Calculated properties

| crystal | space group | system | method | remark | result | experiment |
|---|---|---|---|---|---|---|
| SnZnO$_3$ | Amm2 | - | DFT (PBEsol) | - | mean electron mass 0.23 electron masses | - |
| PbCaSr$_2$Te$_4$ | P2/m | uniaxial [001] strain of +1% | BEEF-vdW | - | volume 37.3 Å³ per atom | - |
| CrO | P4$_2$/mmc | - | r2SCAN+SOC | not the ground state | density of states within about 0.2 eV of the Fermi level 0.264 states/eV per atom; largest spin moment on one atom 3.201 μB; largest orbital moment on one atom, in size 0.016 μB | - |
| InAg$_2$Au | I4/mmm | - | DFT (PBEsol) | - | volume 17.8 Å³ per atom | - |
| InLuF$_4$ | C2/c | - | DFT (PBEsol) | - | static permittivity 16.5 | - |
| TiAg$_4$GeS$_6$ | P1 | - | optPBE-vdW | doubtful | hole mass (harmonic mean over directions) 2.755 m_e | - |
| Co$_4$Ru$_2$ScZrC$_2$ | I4/mmm | - | r2SCAN meta-GGA | - | volume 11.9 Å³ per atom | - |
| Zr$_3$MgN | Pm$\bar{3}$m | - | PET-OMAD-S (machine-learned potential) | - | longitudinal speed of sound in a polycrystal 5.892 km/s; transverse speed of sound in a polycrystal 3.160 km/s; elastic Debye temperature 401.6 K | - |
| Mo$_2$SrBaO$_8$ | Pm | (100) in-plane biaxial strain of +1.6% | HSE06 hybrid DFT | without LO-TO splitting | top optical phonon 954 cm⁻¹ | unstrained Mo2SrBaO8 (alloy, I41/a): highest zone-centre phonon 892 cm⁻¹ (FT-Raman) |
| Zn$_2$Cd$_2$MgTe$_5$ | R3m | - | DFT-LDA | - | mean electron mass 0.08 electron masses | - |
| Tl$_4$NaBr$_3$I$_2$ | C2/m | - | DFT (PBEsol) | - | bulk modulus 16 GPa | - |
| InS | Fmm2 | - | PBEsol+D3(BJ) | - | volume 24.9 Å³ per atom | InS (Pnnm): volume 23.29 Å³/atom (diffraction) |